DFT results

With DFT (PBE), we obtain for Ru8H3 (P-3m1, no. 164) (spin polarisation off) a volume of 10.6 Å³/atom.
Calculations on LaRuSi (P4/nmm) with optB86b-vdW yield a volume of 21.1 Å³/atom. In the lab, LaRuSi (P4/nmm) shows a volume of 20.92 Å³/atom (diffraction).
Calculations on CuZr6N3 (R-3m, no. 166) (spin polarisation off) with rev-vdW-DF2 yield a volume of 15.8 Å³/atom.
With r2SCAN meta-GGA, we obtain for Cs2CaNiF6 (Fm-3m) a volume of 16.3 Å³/atom.
Calculations on N2S5O4Cl4 (C2, no. 5) with r²SCAN+D4 yield a volume of 21.0 Å³/atom.
With r²SCAN+U, we obtain for Ni4Mn5F18 (P321, no. 150) a volume of 12.0 Å³/atom.
Calculations on AgAuS (Pbcm) with r²SCAN+rVV10 yield a volume of 21.8 Å³/atom.
Calculations on Cu2BeZn (Fm-3m, no. 225) with r2SCAN meta-GGA yield a volume of 11.1 Å³/atom.
Calculations on Mo2IrB2 (P4/mbm) with DFT (PBE) yield a volume of 11.4 Å³/atom. In experiments on Mo2IrB2 (Pnnm), the volume is 11.20 Å³/atom (diffraction).
With r2SCAN meta-GGA, we obtain for Ca2GdF7 (Immm, no. 71) a volume of 12.7 Å³/atom.
With vdW-DF-cx, we obtain for Ca2MgSnS4 (P4/mmm) a volume of 21.9 Å³/atom.
Calculations on Ti2O3 (titanium sesquioxide) (C2/m, no. 12) with r²SCAN+U yield a volume of 11.2 Å³/atom. Measurements on Ti2O3 (R-3c) find a volume of 10.44 Å³/atom (diffraction).
With r2SCAN meta-GGA, we obtain for LiPdBe (P4/nmm, no. 129) a volume of 12.9 Å³/atom.
With r2SCAN meta-GGA, we obtain for Cs2LiInF6 (P-3m1, no. 164) a volume of 18.4 Å³/atom.
Calculations on KAgPO4 (C2/c) with r2SCAN meta-GGA yield a volume of 14.3 Å³/atom.
Calculations on Mg3CuAu2Al3 (P-62m, no. 189) with r2SCAN meta-GGA yield a volume of 16.9 Å³/atom.
Calculations on NaGaSi2O6 (P2, no. 3) (spin polarisation off) with r2SCAN meta-GGA yield a volume of 14.3 Å³/atom. Experiment gives NaGaSi2O6 (C2/c) a volume of 10.44 Å³/atom (296 K, diffraction).
Calculations on UZrO5 (C2/c, no. 15) with r²SCAN+rVV10 yield a volume of 14.4 Å³/atom.
With r²SCAN+rVV10, we obtain for LaThVN4 (P21, no. 4) a volume of 15.7 Å³/atom.
With r²SCAN+rVV10, we obtain for Mn5FeAl2 (Amm2, no. 38) a volume of 13.3 Å³/atom.
Calculations on CuTe2F (P21) with r²SCAN+rVV10 yield a volume of 23.1 Å³/atom.
Calculations on Dy2InGe2 (P4/mbm, no. 127) with DFT (PBE) yield a volume of 23.0 Å³/atom. When Dy2InGe2 (P4/mbm) is measured, the volume is 22.20 Å³/atom (120 K, diffraction).
With r²SCAN+U, we obtain for Sr4NiTaO8 (P4/nmm) a volume of 13.8 Å³/atom.
With r2SCAN meta-GGA, we obtain for MgThF6 (R-3, no. 148) a volume of 15.9 Å³/atom.